Zn2SeTe (P3m1, No. 156) | GLLB-SC | calculated bandgap energy 1.12 eV; vs experiment: ZnSe0.5Te0.5 (alloy, F-43m): band gap = 2.12 eV
SrHfTe6, two-dimensional (2D) nanosheet | AM05 (remark: doubtful) | work function 4.97 eV
NiPd (R-3m, No. 166) | PBE | DOS within ~0.2 eV of E_F 1.526 states/eV per atom | Fermi velocity averaged over the Fermi surface 2.999 10⁵ m/s | spin polarisation of the electronic states near the Fermi level -76.83 % | max. atomic spin moment m_s 0.837 μ_B
SnSe, two-dimensional (2D) nanosheet, biaxial in-plane strain ε = +1.5% | PBE | strain energy 3.053 meV per atom | average in-plane stress (tensile positive) 0.631 N/m
YNbO4 (P-4m2) | PBE | m_h* (harmonic average over directions) 1.409 mₑ
TlAlZr2O6 (Amm2, No. 38) | MACE-MPA-0 (machine-learned potential) | volume per atom 18.8 Å3/atom
PbSnSSe (Pmm2, No. 25) | PBE | a 4.262 Å | b lattice parameter 6.052 Å | length of lattice vector c 4.289 Å | crystal density 6.558 g/cm3 | average nearest-neighbor distance ⟨d_NN⟩ 2.928 Å
CuAl2-type CrSb2 (I4/mcm), spins ferromagnetic | revTPSS (remark: doubtful: it includes the strain energy of another functional's geometry) | formation enthalpy 0.05 eV per atom
RuCoNiAl6 (P3m1, No. 156), lattice parameters set to RuCoNiSi6 values | PBEsol | average nearest-neighbor distance ⟨d_NN⟩ 2.332 Å | mean first-shell distance ⟨R⟩ for the Al site 2.565 Å
ZrTiSi2 (Pmmm) | PBEsol | formation enthalpy -0.60 eV per atom
MoCrO6 (Amm2) | MACE-MPA-0 (machine-learned potential) | volume per atom 15.9 Å3/atom
Cs2Au2Br3Cl3 (Fmm2) | PBE (remark: doubtful) | shortest Au–X distance (X in the first shell) 2.360 Å | distance from Au to its farthest first-shell neighbor 2.522 Å
YScAl2N4 (Pmm2, No. 25) | LDA | calculated bandgap energy 0.74 eV
Lu3Sc5S (P-62m, No. 189) | r2SCAN | volume per atom 24.1 Å3/atom
1T-HfSe2 (P-3m1, No. 164), (0001) biaxial strain, ε = +3% | MACE-MPA-0+D3(BJ) (machine-learned potential) (remark: without LO-TO splitting) | top zone-centre optical mode 196 1/cm
La2ZnSiO6 (P4/mmm, No. 123) | PBEsol | formation enthalpy -2.86 eV per atom
hexagonal BN | optB88-vdW | average electron effective mass 0.50 mₑ
cassiterite (SnO2) | PBEsol | lowest zone-center optical phonon frequency (negative if imaginary) 103.5 1/cm
Fe3CoB4 (Pm, No. 6) | PET-OMat-S (machine-learned potential) | formation enthalpy -0.36 eV per atom
NiFe (C2/m, No. 12), (100) plane strained biaxially by +1.5%, remaining dimensions unchanged | LDA | total magnetic moment per atom 1.64 μB/atom; vs experiment: unstrained Fe0.5Ni0.5 (alloy, Fm-3m): saturation moment per atom = 1.65 μB (magnetisation)
TiSnTe4 (P2/m, No. 10), +2% uniaxial deformation along [010], cell otherwise fixed | PBE+D3(BJ) | DOS within ~0.2 eV of E_F 0.555 states/eV per atom | strain energy 2.597 meV per atom | uniaxial stress σ (positive in tension) 1.454 GPa
SrCd3F8 (Pm-3m, No. 221), 4 GPa | PBEsol | lowest zone-center optical phonon frequency (negative if imaginary) 91.22 1/cm | mean clamped-ion dielectric constant 2.708 | orientationally averaged refractive index in the long-wavelength limit 1.645 | birefringence (n_e − n_o) 0.000
PbBeS2 (P3m1, No. 156) | HSE06@PBE | calculated E_g (direct) 1.599 eV
LaCuOSe (P4/nmm), +3% biaxial strain in the (001) plane, other dimensions held | PBEsol (remark: without LO-TO splitting) | top zone-centre optical mode 408 1/cm